Calculated properties

L10 VPt, -1% uniaxial strain along [001]
functional: PET-OMat-S (machine-learned potential)
mean atomic volume: 14.2 A^3/atom
observed: unstrained VPt (P4/mmm): volume = 14.08 Å³/atom (diffraction)

MgSn5 (P-62m), +0.75% uniaxial strain along [0001]
functional: PET-MAD-S 1.6 (machine-learned potential)
mean atomic volume: 26.1 A^3/atom

Nb4Mn (I4/m)
functional: HISS
mean atomic volume: 16.6 A^3/atom

TaRu3 (P63/mmc)
functional: r2SCAN+SOC
mean atomic volume: 14.5 A^3/atom

Ca2ThTe2S2 (Cmmm)
functional: SevenNet-0 (machine-learned potential)
mean atomic volume: 31.3 A^3/atom

Al2InP3 (P6_322), -1.2% biaxial strain in the (10-10) plane
functional: GFN1-xTB (tight binding)
mean atomic volume: 18.5 A^3/atom

ZnP2 (Pna21)
functional: SCAN+rVV10
mean atomic volume: 19.3 A^3/atom
observed: ZnP2 (P41212): volume = 19.99 Å³/atom (diffraction)

Ge3S3Se2Te (P3m1)
functional: optPBE-vdW
mean atomic volume: 23.3 A^3/atom

zinc metagermanate (ZnGeO3) (Amm2), +2.4% uniaxial strain along [010]
functional: r2SCAN
mean atomic volume: 14.3 A^3/atom

TiCd2 (P6/mmm)
functional: rMS-RPBEl
mean atomic volume: 19.9 A^3/atom

Ga4TeSe2S (Pm)
functional: rVV10
mean atomic volume: 26.6 A^3/atom

Al3PSb2 (I-4m2), at 3 GPa
functional: PET-OMat-S (machine-learned potential)
mean atomic volume: 25.5 A^3/atom

Hg4SnPb3S4 (P3m1)
functional: HSE12s
remark: doubtful: it relaxed to a cell whose proportions differ from the given one's by over 8%
mean atomic volume: 29.4 A^3/atom

ZrWS2Te2 (P3m1), at 6 GPa
functional: rev-vdW-DF2
mean atomic volume: 21.6 A^3/atom

RbLi2Sb (Fm-3m)
functional: LDA
mean atomic volume: 23.2 A^3/atom

Al3PAs2 (P6_3mc)
functional: PET-MAD-S 1.6 (machine-learned potential)
mean atomic volume: 22.1 A^3/atom

NbPt2S3Se3 (Cm)
functional: rVV10
mean atomic volume: 21.6 A^3/atom

Mg2PbS3 (P-3m1), -1% biaxial strain in the (0001) plane
functional: r2SCAN
mean atomic volume: 20.2 A^3/atom

Ca3S2Te (P-3m1)
functional: PBEsol+D3(BJ)
mean atomic volume: 24.1 A^3/atom

Cs2PbSb2 (Ibam)
functional: LDA
mean atomic volume: 45.1 A^3/atom

silicon phosphide (SiP) (C2/m), +3% uniaxial strain along [010]
functional: r2SCAN+D4
mean atomic volume: 20.9 A^3/atom
observed: unstrained SiP (Cmc21): volume = 20.64 Å³/atom (293 K, diffraction)

Ga4B3P7 (R3m)
functional: PBEsol
mean atomic volume: 16.3 A^3/atom

SrSn3Se4 (Pm-3m)
functional: PET-OMAD-S (machine-learned potential)
mean atomic volume: 27.3 A^3/atom

BaSeSO6 (R3)
functional: optB88-vdW
mean atomic volume: 20.6 A^3/atom